CoCu (P-3m1) / DFT-LDA / density of states within about 0.4 eV of the Fermi level 0.748 states/eV per atom / spin polarisation near the Fermi level -46.99 % / largest spin moment on one atom 1.585 μB
w-aluminium nitride, +2.4% shear strain between [0001] and [1-100] / DFT (PBE) / energy relative to the unstrained cell 2.142 meV/atom / shear stress 2.689 GPa
NbHfO4 (C2/m) / LAK / mean electron effective mass 1.54 electron masses
VHf (P-6m2) / rVV10 / volume 18.7 Å³ per atom
sodium hydride (Fm-3m) / PBE+D4 (remark: without LO-TO splitting) / highest zone-center phonon frequency 530 cm⁻¹ [measured: highest zone-centre phonon = 500.3 cm⁻¹ (powder, zone-centre TO phonon)]
Hg4Zn4S5Se3 (Cm), +2% uniaxial strain along [100] / Stillinger-Weber (force field) / volume 23.7 Å³ per atom
C15 Ir2Y (Fd-3m), +1% biaxial strain in the (001) plane / DFT (PBEsol) / density of states within about 0.2 eV of the Fermi level 0.604 states/eV per atom / energy relative to the unstrained cell 3.189 meV/atom / mean in-plane stress, positive in tension 2.902 GPa
Mo2WNbS8 (Pmm2), -2% uniaxial strain along [010] / r2SCAN meta-GGA / density of states within about 0.4 eV of the Fermi level 0.227 states/eV per atom